With AM05, we obtain for CoNi2Pd2 (space group #160) (using the CoNi2Cu2 cell parameters) a D(E) averaged from about 0.2 eV below to about 0.2 eV above EF of 1.113 states/eV per atom, a spin polarization near the Fermi level of -63.35 % and a largest atomic spin magnetic moment of 1.700 Bohr magnetons. With PBEsol, we obtain for cubic perovskite YAlO3 a theoretical band gap of 2.80 eV. With PET-OMat-S (machine-learned potential), we obtain for SrCo2 (space group #227) a VRH shear modulus G of 16.31 GPa, a Young's modulus (Voigt–Reuss–Hill average) of 45.29 GPa, a C11 of 86.89 GPa, a C12 of 58.26 GPa, a C44 of 17.79 GPa and a Poisson's ratio (Voigt–Reuss–Hill average) of 0.389. With GFN1-xTB (tight binding), we obtain for Si2GeSn (space group Pmm2) (+3% biaxial strain in the (001) plane) a softest optical mode frequency at q = 0 (negative if unstable) of 64.57 1/cm. With MACE-MPA-0 (machine-learned potential), we obtain for Mn2Fe3Pt4Ni3 (space group #38) (+3% strain applied along the [001] axis) a V/N of 13.5 Å³ per atom. As measured, unstrained Cr2O3 (R-3c) has a volume of 9.65 Å³/atom (diffraction). With PBEsol, we obtain for Cr2O3 (space group R-3c) (+1% biaxial strain in the (0001) plane) a V/N of 9.4 Å³ per atom. Calculations on SiC7 (space group #215) with HSE06 yield a theoretical band gap of 4.13 eV. With EAM (force field), we obtain for WMo2 (space group #164) (+1.2% strain applied along the [0001] axis) (remark: without LO-TO splitting) a maximum zone-center phonon frequency (no LO-TO splitting) of 255 1/cm. Calculations on L21 LuAu2In with r2SCAN (remark: doubtful: it includes the strain energy of another functional's geometry) yield a formation enthalpy of -0.74 eV/atom. With LDA, we obtain for AlB2Sb3 (space group #187) a V/N of 21.7 Å³ per atom. Calculations on TiSi3O8 (space group C2/m) (+0.75% biaxial strain in the (010) plane) with PBE (remark: doubtful) yield an electron effective mass m* of 2.50 m₀. With SevenNet-l3i5+D3(BJ) (machine-learned potential), we obtain for Mg2PI (space group #160) (remark: without LO-TO splitting) a maximum zone-center phonon frequency (no LO-TO splitting) of 438 1/cm. With PBEsol, we obtain for InSc2BN4 (space group #8) (under biaxial strain of -1.5% in the (010) plane) a mh* (harmonic average over directions) of 1.316 m₀, an energy difference ΔE with respect to the unstrained lattice of 3.611 meV/atom and an average in-plane normal stress (+ tensile, − compressive) of -2.973 GPa. In the lab, SrSe (Fm-3m) shows a = 6.23 Å (cF8) and a density of 4.54 g/cm³. With LDA, we obtain for SrSe (space group Fm-3m) a lattice parameter a of 6.135 angstrom, a density ρ of 4.793 g/cm³, an average distance from each atom to its closest neighbor of 3.067 angstrom, a min. Sr–1NN distance of 3.067 angstrom and a longest Sr–neighbour distance in the first coordination sphere of 3.067 angstrom. With PBE, we obtain for TaCoC (space group Pmma) a largest atomic spin magnetic moment of 0.500 Bohr magnetons. Calculations on KLaTi2O6 (space group P4/mmm) (+1.5% uniaxial strain along [100]) with LDA yield a c-axis length of 7.716 angstrom, a density ρ of 5.301 g/cm³, an average distance from each atom to its closest neighbor of 2.077 angstrom, a min. K–1NN distance of 2.740 angstrom, a longest K–neighbour distance in the first coordination sphere of 2.862 angstrom and an average lateral strain of -0.337 %.